Calculated properties

the (110) Mg4Pd5Au surface (P4/mmm) (thickness t = 4.5 Å) was studied in HSE06 (remark: doubtful), where its density of electronic states g(E) within roughly 0.2 eV on either side of the Fermi level equals 0.234 states/eV per atom.
Fe2MnGeN (I4/mcm) was studied in PBEsol (remark: not the ground state; doubtful), where its density of electronic states g(E) within roughly 0.2 eV on either side of the Fermi level equals 0.817 states/eV per atom.
Within HSE06, a neutral V-on-Mo antisite in V6MoFe (Pm-3) (32-atom cell, from the pure elements) (remark: doubtful: it includes the strain energy of another functional's geometry) is found to have an E_form of -0.24 eV.
Sr2Ca2Bi2S (I4/mmm) was studied in PET-MAD-S 1.6 (machine-learned potential), where its ΔE_f equals -1.51 eV per atom.
Within r²SCAN, Co2Al (Cmmm) (remark: doubtful: it includes the strain energy of another functional's geometry) is found to have a ΔE_f of -0.35 eV per atom.
Within HSE06, the (11-20) YAlCO surface (R-3m) (thickness t = 5.2 Å) is found to have an electron affinity (EA) of 2.58 eV.
Within PBEsol, a Hf_Sc center in YScIn2N4 (C2/m) (substituted fraction x = 1/4) is found to have a substitutional energy of 0.21 eV.
Within PBEsol, the (11-20) YRhAl4Ge2 surface (R-3m) (thickness t = 6.1 Å) is found to have a density of electronic states g(E) within roughly 0.2 eV on either side of the Fermi level of 0.458 states/eV per atom.
Zr3Au (P4/mmm) was studied in HSE06, where its computed VBM–CBM gap equals 0.00 eV. In experiments on Zr3Au (Pm-3n), the band gap is 0 eV (a metal, no gap).
Within mBJ, a neutral Se_Ga center in YGaSe2 (R-3m) (28-atom host supercell) is found to have a net μ_spin per cell of 3 Bohr magnetons and a largest on-site spin moment of 1.430 Bohr magnetons.
Within r²SCAN, the (110) surface of Fe5GaAl4 (P4/mmm) (4.0 Å film) (remark: doubtful: the reference from which the result counts may be unsound) is found to have a surface energy per unit area of 1.20 J/m^2.
Hf4ZrTiN6 (P3) was studied in r2SCAN+SOC, where its density of electronic states g(E) within roughly 0.4 eV on either side of the Fermi level equals 0.268 states/eV per atom.
Within WC, the (001) W6Mo surface (I4/mmm) (thickness t = 11.0 Å) is found to have a density of electronic states g(E) within roughly 0.2 eV on either side of the Fermi level of 0.824 states/eV per atom.
Within LDA, Sc4AlN3 (P63/mmc) (remark: doubtful: it includes the strain energy of another functional's geometry) is found to have a ΔE_f of -1.92 eV per atom.
A Ni_Cu center in Sr2Cu (I4/mcm) (substituted fraction x = 1/8) was studied in optB86b-vdW, where its density of electronic states g(E) within roughly 0.4 eV on either side of the Fermi level equals 0.812 states/eV per atom.
Within BEEF-vdW, the (11-20) CaZnGe surface (P63/mmc) (thickness t = 8.5 Å) is found to have a valence band maximum below the vacuum level of 3.78 eV.
The (110) surface of Sc2AgGa (P4/mmm) (11.7 Å film) was studied in r2SCAN+SOC, where its density of electronic states g(E) within roughly 0.2 eV on either side of the Fermi level equals 0.771 states/eV per atom.
Within rev-vdW-DF2, a P_C center (next to 6 V) in NbVC (P3m1) (substituted fraction x = 1/12) is found to have a density of electronic states g(E) within roughly 0.4 eV on either side of the Fermi level of 0.646 states/eV per atom.
Within MS1, ThSi2-type YSi2 is found to have a density of electronic states g(E) within roughly 0.4 eV on either side of the Fermi level of 0.389 states/eV per atom.
A neutral V_Si center (site 2 of 5) in Zr2Ti6Si7Ge (Cm) (32-atom simulation cell, with respect to the elemental phases) was studied in r2SCAN+SOC (remark: doubtful: it includes the strain energy of another functional's geometry), where its E_form equals 2.63 eV.
Within PBEsol, the (100) surface of TaNb10 (C2/m) (16.2 Å film) is found to have a density of electronic states g(E) within roughly 0.2 eV on either side of the Fermi level of 1.318 states/eV per atom.
Within MACE-MPA-0 (machine-learned potential), BaSrGa4Te8 (C222) is found to have a VRH shear modulus G of 14.31 GPa, an isotropic Young's modulus in the Voigt–Reuss–Hill (VRH) scheme of 35.32 GPa, a frequency of the highest optical mode at Γ in the computed cell of 212.9 cm^-1, a mixing enthalpy with respect to Cccm SrGa2Te4 and Cccm BaGa2Te4 of 1.298 meV per atom, a Voigt-Reuss-Hill Poisson ratio ν_VRH of 0.234 and a longitudinal wave speed c_L in a polycrystal of 2.848 km/s.
A neutral Cu_i center in SrPdPt2O6 (Cmmm) (30-atom host supercell) was studied in HSE06, where its computed largest spacing between adjacent energy levels near the Fermi level equals 0.704 eV and its computed highest occupied to lowest unoccupied eigenvalue gap equals 0.000 eV.
Within HSE06, the (010) Sc2Mn2Ga2C surface (C2/m) (thickness t = 6.6 Å) is found to have a computed VBM–CBM gap of 0.00 eV.
Within PBEsol, a vanadium dopant on a Ta site in TaO2F (Ima2) (substituted fraction x = 1/8) is found to have a substitutional energy of 2.30 eV.
IrPtSn4 (P4/mmm) was studied in PBEsol, where its C33 equals 171.3 GPa, its C44 equals 37.31 GPa, its Voigt-Reuss-Hill Poisson ratio ν_VRH equals 0.357, its longitudinal wave speed c_L in a polycrystal equals 3.927 km/s, its S-wave velocity of the polycrystalline material equals 1.851 km/s and its Debye temperature derived from elastic moduli equals 222.2 K.
Within HSE06, a neutral V_N center (site 4 of 5) in InGa5N5As (Cm) (36-atom simulation cell, with respect to the elemental phases) (remark: doubtful: it includes the strain energy of another functional's geometry) is found to have an E_form of 1.71 eV.
Within LDA, a neutral V_Si center (site 2 of 3) in a sheet of SiAs (36-atom host supercell) is found to have an electron affinity (EA) of 4.66 eV.
Within SevenNet-0 (machine-learned potential), CoAuSn4 (R-3m) is found to have a mean atomic volume of 22.9 Å^3/atom.
Within r2SCAN+SOC, the (001) surface of Ti5Se4 (I4/m) (5.1 Å film) (remark: doubtful: it includes the strain energy of another functional's geometry) is found to have a surface energy per unit area of 1.24 J/m^2.
CsKPdH6 (F-43m) was studied in HSE06, where its mean atomic volume equals 18.3 Å^3/atom.
Within PBEsol, a (110)-cut slab of SrTcO3 (approximately 10 Å thick, indexed in the ordered unit cell, with S on the outermost O sites) is found to have a mean nearest-neighbor separation of 2.014 Å, a geometric thickness (center to center of the outermost atoms) of 10.04 Å and a separation between a replacement atom and the closest atom in the rest of the thin film of 2.198 Å.